formula & symmetry & system & functional & volume [Å³/atom] & expt. \\
\hline
In₃Ga₃P₂As₄ & Pm & - & GGA-PBEsol & 24.5 & - \\
CuPt-ordered InSb₀.₅As₀.₅ & R3m & - & GGA-PBEsol & 31.1 & - \\
rock-salt ZnO & - & +1.6% (001) biaxial strain & GGA-PBEsol & 9.9 & unstrained ZnO (P63mc): volume 11.80 Å³/atom (diffraction) \\
Zn7S6Se & Imm2 & - & DFT-LDA & 19.0 & - \\
TaTe₂ & P6₃/mmc & - & PBE+D3(BJ) & 25.8 & TaTe2 (C2/m): volume 26.32 Å³/atom (diffraction) \\
Sn3C2Ge & P3m1 & at 6 GPa & GGA-PBEsol & 18.2 & - \\
enargite Cu₃AsS₄ & - & -0.75% (001) biaxial strain & PET-MAD-S 1.6 (machine-learned potential) & 17.9 & unstrained Cu3AsS4 (Pmn21): volume 18.46 Å³/atom (diffraction) \\
LuIn₂GaO₆ & R3 & - & MACE-MPA-0+D3(BJ) (machine-learned potential) & 12.2 & - \\
ordered AlAs₀.₂₅Sb₀.₇₅ & Cmmm & pressure: 6 GPa & r²SCAN & 19.3 & - \\
Sc₂PbSnO₆ & R3̄ & - & SevenNet-l3i5 (machine-learned potential) & 14.6 & - \\
K₃W₄O₁₂ & Im3̄m & +1% axial strain in the [001] direction & PET-MAD-S 1.6 (machine-learned potential) & 12.5 & - \\
LiSbOSe & R3m & - & SevenNet-l3i5 (machine-learned potential) & 17.8 & - \\